Computed values

C15 NbCr2, +1% (001) biaxial strain by DFT (PBEsol) → average volume per atom 14 Å³/atom [experiment: unstrained NbCr2 (Fd-3m): volume = 14.13 Å³/atom (diffraction)]
SrNbIr2Al (I-4m2) by PBEsol+SOC → average volume per atom 20 Å³/atom
ZrNbSe4 (I-4m2), -0.5% uniaxial strain along [001] by r2SCAN meta-GGA (remark: doubtful) → ħω_p,c 1.670 eV
ScAgS2 (P-3m1) by PBE0 → computed bandgap energy 2.6 eV
Ge4STe3 (R-3m) by r2SCAN meta-GGA → E_form 0.0 eV atom⁻¹
Ga5PAs4 (I-4m2), +1.6% (001) biaxial strain by HSE06 hybrid DFT → computed min. direct gap 1.278 eV, strain energy Es 4.496 meV atom⁻¹, average in-plane stress (tensile positive) 1.970 GPa [experiment: GaP0.2As0.8 (alloy, F-43m): band gap = 1.67 eV (polycrystal, 1e+17 carriers per cm³, 300 K, direct, electroreflectance)]
Pb2ZrTiO6 (Cm) by MS1 (remark: doubtful) → electron band mass 0.57 mₑ
CdPdAu6 (I4/mmm), at 6 GPa by HSE06 hybrid DFT → average volume per atom 17 Å³/atom
Ta5Rh (P4/mmm), +2% (001) biaxial strain by DFT-LDA → near-Fermi-level density of states (DOS, window half-width ≈ 0.2 eV) 0.820 states/eV per atom
HgSe (R3m) by r2SCAN+rVV10 → average volume per atom 29 Å³/atom [experiment: HgSe (F-43m): volume = 28.15 Å³/atom (diffraction)]
CsCuS (Cmcm) by AM05 → average volume per atom 36 Å³/atom
Co2NiZnN (P4/mmm) by HSE06 hybrid DFT → bulk elastic modulus 168 GPa
Y3PdAg2 (P-3m1) by HSE06 hybrid DFT → E_form -0.6 eV atom⁻¹
InGa4AlNP5 (Cm) by r2SCAN0 → average volume per atom 19 Å³/atom
Nb4Rh4Bi3Sb (P-43m) by PET-OMat-S (machine-learned potential) → average volume per atom 21 Å³/atom
hexagonal InFeO3, under an applied pressure of 9 GPa by DFT (PBEsol) (remark: not the ground state; doubtful; without LO-TO splitting) → highest-frequency Γ mode without LO–TO splitting 721 cm⁻¹
YCuSn (P6_3mc) by r2SCAN+SOC → average volume per atom 21 Å³/atom
Ti4Co7Ni (P2/m), under an applied pressure of 20 GPa by DFT (PBEsol) → computed bandgap energy 0.0 eV
Ba2MgCdAu4Zn2 (C222) by DFT (PBEsol) → mean interatomic distance between cadmium and its 4 nearest neighbouring atoms 2.766 Å
LiCuGa2Se4 (I-4), +1.5% [110] uniaxial strain, lateral dimensions fixed by vdW-DF → strain energy Es 1.208 meV atom⁻¹, σ (uniaxial, tension positive) 1.046 GPa
TiRu2Ge (P4/mmm) by GAM → elastic constant C44 153.1 GPa, Poisson's ratio (Hill) 0.233, longitudinal wave velocity of the polycrystalline aggregate 6.529 km s⁻¹, vt (polycrystal) 3.850 km s⁻¹, θD from elastic constants 529.0 K [experiment: TiRu2Ge (Fm-3m): Debye temperature = 487 K (polycrystal, calorimetric, low-temperature heat capacity)]
Hf2PtS4Se2 (P3m1) by optB88-vdW → computed bandgap energy 0.5 eV
In2Al3As5 (I-4m2) by HSE06 hybrid DFT → computed min. direct gap 1.734 eV
beta′-MoO3 (P2_1/c), +2% (001) biaxial strain by DFT (PBEsol) → maximum distance from Mo to its first-shell neighbors 2.195 Å, perpendicular strain ε⊥ along the (001) normal -0.838 %